DFT results

* CuHgSi2O6 (space group Imma): DFT (r2SCAN) cell volume per atom 32.4 Å^3/atom
* rhombohedral K2SrSn4 (space group R3m, #160): DFT (PBE) cell volume per atom 37.7 Å^3/atom
* tetragonal RbLiMgI4 (space group I-4, #82): DFT (r2SCAN) cell volume per atom 43.1 Å^3/atom
* orthorhombic AgMnCl3 (space group Cmc2_1, #36): r2SCAN+rVV10 cell volume per atom 22.9 Å^3/atom
* thallium fluoride-I (space group P4/nmm, #129): optB86b-vdW cell volume per atom 22.4 Å^3/atom; vs expt.: volume 21.91 Å³/atom (diffraction)
* trigonal Sr3CoO5 (space group P-3, #147): r2SCAN+U cell volume per atom 15.6 Å^3/atom
* AgInS2 (space group Pna21): DFT (PBE) cell volume per atom 25.3 Å^3/atom; vs expt.: volume 24.22 Å³/atom (diffraction)
* WTe2 (space group P63mc): r2SCAN+D4 cell volume per atom 27.3 Å^3/atom
* MoO3 (space group Pm-3m), no spin: DFT (PBE) cell volume per atom 13.9 Å^3/atom; vs expt.: MoO3 (Pnma): volume 12.69 Å³/atom (diffraction)
* rhombohedral Li3CuInSn2 (space group R3m, #160): DFT (r2SCAN) cell volume per atom 19.8 Å^3/atom
* orthorhombic SnIF (space group Pnma, #62): r2SCAN+rVV10 cell volume per atom 27.0 Å^3/atom
* monoclinic TiP2O6 (space group P2_1/c, #14): r2SCAN+rVV10 cell volume per atom 12.7 Å^3/atom
* orthorhombic zirconium trichloride (ZrCl3) (space group Cmcm, #63): r2SCAN+rVV10 cell volume per atom 23.9 Å^3/atom; vs expt.: ZrCl3 (C2/m): volume 40.84 Å³/atom (diffraction)
* Ba2CuF6 (space group Cmce): r2SCAN+rVV10 cell volume per atom 14.8 Å^3/atom; vs expt.: volume 15.09 Å³/atom (diffraction)
* monoclinic KAuS2 (space group C2/c, #15): HSEsol cell volume per atom 27.6 Å^3/atom
* tetragonal Na4SnSe4 (space group P-42m, #111): r2SCAN+rVV10 cell volume per atom 30.8 Å^3/atom
* triclinic NiFeF7 (space group P-1, #2): DFT (r2SCAN) cell volume per atom 11.7 Å^3/atom
* trigonal K3InIr2O9 (space group P-3m1, #164): DFT (r2SCAN) cell volume per atom 12.7 Å^3/atom
* tetragonal Li2AuF6 (space group P4_2/mnm, #136): DFT (r2SCAN) cell volume per atom 11.6 Å^3/atom
* rhombohedral Rb3Sb7 (space group R-3, #148): r2SCAN+rVV10 cell volume per atom 45.5 Å^3/atom
* monoclinic barium monoferrite (BaFe2O4) (space group P2_1, #4): r2SCAN+U cell volume per atom 17.3 Å^3/atom; vs expt.: BaFe2O4 (Cmc21): volume 15.40 Å³/atom (diffraction)
* tetragonal ZrCo4P2 (space group P4_2/mnm, #136): DFT (r2SCAN) cell volume per atom 12.0 Å^3/atom
* monoclinic Rb4Mn3Br12 (space group C2/m, #12): r2SCAN+U+rVV10 cell volume per atom 30.8 Å^3/atom
* monoclinic niobium diarsenide (NbAs2) (space group C2/m, #12): r2SCAN+rVV10 cell volume per atom 18.1 Å^3/atom; vs expt.: volume 18.01 Å³/atom (295 K, diffraction)
* hexagonal ScZnAsS (space group P6_3mc, #186): DFT (r2SCAN) cell volume per atom 20.5 Å^3/atom
* tetragonal LiSrCoO3 (space group P4/mmm, #123): r2SCAN+U cell volume per atom 11.9 Å^3/atom
* Y3Th2P4 (space group R-3m): r2SCAN+rVV10 cell volume per atom 25.0 Å^3/atom
* tetragonal CaLu4ON4 (space group P4/nmm, #129): DFT (r2SCAN) cell volume per atom 13.4 Å^3/atom
* tetragonal CaFe2S4 (space group P4/nbm, #125): DFT (r2SCAN) cell volume per atom 21.3 Å^3/atom
* hexagonal Mg2CoNi3 (space group P6_3/mmc, #194): DFT (PBE) cell volume per atom 13.2 Å^3/atom
* cubic Pd3Bi2S2 (space group I2_13, #199): DFT (r2SCAN) cell volume per atom 21.1 Å^3/atom
* cubic K3BeF5 (space group P-43m, #215): hybrid DFT (HSE06) cell volume per atom 17.3 Å^3/atom; vs expt.: K3BeF5 (P4/ncc): volume 15.38 Å³/atom (diffraction)